Calculated properties

- Y2Zn (Pnma), compare: mixture: LDA calculated Kohn–Sham gap in the local-density approximation (LDA) 0.00 eV
- indium monotelluride (R3m): r²SCAN+rVV10 compression modulus 23 GPa [expt.: InTe (I4/mcm): bulk modulus = 28.7 GPa (high-pressure diffraction)]